Calculated properties

| Crystal | Symmetry | Method | Remark | ω<sub>max</sub>(Γ) [cm⁻¹] | measured |
|---|---|---|---|---|---|
| CdGaPTe | R3m | PET-OMAD-S (machine-learned potential) | without LO-TO splitting | 307 | - |
| B4NP2Sb | Pmm2 | PET-MAD-S 1.6 (machine-learned potential) | without LO-TO splitting | 890 | - |
| AsSb2Te4 | R-3m | DFT (LDA) | without LO-TO splitting | 155 | - |
| Mn<sub>5</sub>Ge | P-62m | DFT-PBEsol | without LO-TO splitting | 307 | - |
| RhCu<sub>5</sub> | Cmmm | PET-OMat-S (machine-learned potential) | without LO-TO splitting | 245 | - |
| WMoRuNi | Pmm2 | SevenNet-l3i5 (machine-learned potential) | without LO-TO splitting | 229 | - |
| Ba<sub>3</sub>MgTa<sub>2</sub>S<sub>9</sub> | P-3m1 | DFT-PBEsol | without LO-TO splitting | 468 | - |
| Mg2GaVO6 | R3 | SevenNet-l3i5 (machine-learned potential) | without LO-TO splitting | 691 | - |
| InBAl<sub>2</sub>N<sub>4</sub> | P3m1 | DFT-PBEsol | without LO-TO splitting | 1140 | - |
| LiGaGeSe<sub>4</sub> | I-4 | DFT-PBEsol | without LO-TO splitting | 336 | - |
| CoAu2CuSn4 | P3m1 | PET-OMat-S (machine-learned potential) | without LO-TO splitting | 230 | - |
| Mg<sub>2</sub>Si | Fm-3m | optB88-vdW | without LO-TO splitting | 274 | highest zone-centre phonon = 266.9 cm⁻¹ (300 K, infrared-active TO mode) |